Calculated properties

We ran r2SCAN on a (112̄0) slab of HgCdSTe [R3m, No. 160] (8.9 Å film) and found that its calculated Eg^dir is 1.429 eV.

When a (112̄0) slab of magnesium zinc selenide MgZnSe₂ [P3m1, No. 156] (8.2 Å film) is calculated with PBE0@PBE, the calculated Eg^dir is 4.112 eV.

When a (100) slab of strontium tin nitride SrSnN₂ [P4/nmm, No. 129] (4.0 Å film) is calculated with TPSS, the calculated Eg^dir is 0.695 eV.

When a (001) slab of alpha-cristobalite-like CO₂ [P4₁2₁2, No. 92] (7.1 Å film) is calculated with PBE, the calculated Eg^dir is 5.608 eV.

When a (110) slab of cubic CdTe (14.0 Å film) is calculated with LDA, the calculated Eg^dir is 1.267 eV. Experimentally, bulk CdTe (zincblende, F-43m) has a band gap of 1.4 eV.

We ran HSE06@PBE on a (110) slab of hafnium tin sulfide HfSnS₄ [Imma, No. 74] (5.1 Å film) and found that its calculated Eg^dir is 2.213 eV.

We ran LDA (VWN) on a sheet of Sb₂S₃ [R3̄m, No. 166] (1 layer) and found that its calculated Eg^dir is 0.968 eV. Measurements on bulk Sb2S3 (Pnma) find a smallest direct gap of 1.72 eV (single crystal, optical absorption).

We ran PBE+D3(BJ) on a sheet of beta-GaSe (3 layers) and found that its calculated Eg^dir is 1.315 eV. As measured, bulk GaSe (P63/mmc) has a smallest direct gap of 1.97 eV (powder, diffuse reflectance).

When LaSi2TaO8 [I-4m2] is calculated with PBE0@PBE, the calculated Eg^dir is 5.865 eV.

We ran r²SCAN+rVV10 on BiSb₃Se₄Te₂ [Pm, No. 6] and found that its calculated Eg^dir is 0.442 eV.

When a (010) slab of hafnium zirconium oxide HfZrO₄ [P2₁/m, No. 11] (3.6 Å film) is calculated with HSE06, the calculated Eg^dir is 5.368 eV.

When a sheet of WMoS₃Te [Pmn2₁, No. 31] (2 layers) is calculated with GLLB-SC, the calculated Eg^dir is 1.130 eV.